Cu$_{2}$O$_{2}$Sr (No. 141), under biaxial strain of +1.5% in the (110) plane, other dimensions fixed by GW (G0W0 from r2SCAN) => computed band gap 2.56 eV; vs experiment: unstrained Cu2O2Sr (tetragonal, I41/amd): band gap 3.3 eV (direct)
Mg$_{2}$Pb$_{2}$SSe$_{3}$ (No. 156) by HSE12 => computed band gap 1.96 eV
MnFe5CoGe (P2/m), +3% biaxial strain in the (100) plane by HSE06 hybrid DFT => computed band gap 0.00 eV
BiLaNa$_{2}$S$_{4}$ (No. 2), uniaxially strained by -2% along [001] by HSE06 hybrid DFT => computed band gap 3.12 eV
TaNbPd4 (Cmmm), +1% biaxial strain in the (001) plane by DFT (PBEsol) => computed band gap 0.00 eV
Sn4SSe3 (C2/m), -2.4% uniaxial strain along [001], other dimensions held by SCAN => computed band gap 0.00 eV; vs experiment: unstrained Sn4SSe3 (alloy, Pnma): band gap 0.94 eV (300 K)
Al$_{3}$GaP$_{4}$ (No. 25) by QSGW => computed band gap 2.43 eV
C$_{6}$H$_{8}$P$_{2}$O$_{4}$S (No. 11) by HSE12 => computed band gap 2.26 eV
BiPSe$_{3}$ (No. 11), cell parameters taken from BiAsSe$_{3}$ by HSE06 hybrid DFT => computed band gap 0.82 eV
Ga$_{3}$Ir$_{4}$Mg (No. 166), at 8 GPa by r2SCAN meta-GGA => computed band gap 0.00 eV
Cl$_{2}$F$_{3}$GeI (No. 64) by rVV10 => computed band gap 1.43 eV
TiO2 (P63/mmc) by HSE06 hybrid DFT => computed band gap 4.95 eV; vs experiment: TiO2 (phase not stated): band gap 3.01 eV